Computed values

ReAg2Cl6 [R-3]; rev-vdW-DF2; lattice constant a: 6.509 Å; lattice constant c: 16.74 Å [measured: a = 6.573, c = 16.731 Å (293 K, diffraction)]
Sr2Zr2Ir4Ga [C2/m]; DFT-PBE; lattice constant a: 10.99 Å; lattice constant b: 4.068 Å; lattice constant c: 8.975 Å; β of the conventional cell: 109.1 °
Al1 As1 B1 Sb1 [R3m, No. 160]; DFT-PBE; lattice constant a: 3.883 Å; lattice constant c: 19.46 Å
Ga3 In1 Se4 [P21/m, No. 11], substitutional Sn impurity at the In site (Sn_In), site fraction 1/4; PBE+D3(BJ); lattice constant a: 6.690 Å; lattice constant b: 3.835 Å; lattice constant c: 16.13 Å; mean distance from the doped site to its 4 nearest neighbours: 2.697 Å; change in volume per atom: 0.482 %
montroydite (HgO) [Pnma]; r2SCAN+D3(BJ); lattice constant a: 6.640 Å; lattice constant b: 5.531 Å; lattice constant c: 3.540 Å [measured: a = 6.613, b = 5.521, c = 3.522 Å (diffraction, on the paper's own axes)]
A15 Nb3Au; DFT-PBEsol; lattice constant a: 5.170 Å [measured: a = 5.21 Å (A15)]
NbSiC2 [P63mc]; DFT-PBEsol; lattice constant a: 3.185 Å; lattice constant c: 11.05 Å
Cd2 Pb3 Se1 Te4 [R-3m, No. 166]; DFT-PBEsol; lattice constant a: 4.396 Å; lattice constant c: 53.32 Å; density: 8.018 g/cm³; mean distance to the nearest neighbour: 3.045 Å; shortest distance between two atoms: 3.014 Å
Bi2SbSe3 [P-3m1]; DFT-r2SCAN; lattice constant a: 4.549 Å; lattice constant c: 9.122 Å
Cu3 In2 O6 Sc1 [C2/m, No. 12]; DFT-r2SCAN; lattice constant a: 5.684 Å; lattice constant b: 9.847 Å; lattice constant c: 6.047 Å; density: 5.798 g/cm³; mean distance to the nearest neighbour: 1.910 Å; β of the conventional cell: 108.2 °
Ge5 Pb3 Sn2 [R3m, No. 160], substitutional Bi impurity at the Sn site (Bi_Sn) (site 1 of 2), with 25% bismuth; DFT-PBEsol; lattice constant a: 4.515 Å; lattice constant c: 53.07 Å; mean distance from the doped site to its 4 nearest neighbours: 2.786 Å; change in volume per atom: 2.683 %
Co7 Ge6 Zr4 [Im-3m, No. 229], substitutional Hf impurity at the Zr site (Hf_Zr), with 12.5% hafnium; DFT-PBE; lattice constant a: 7.877 Å; mean distance from the doped site to its 12 nearest neighbours: 2.805 Å; change in volume per atom: -0.136 %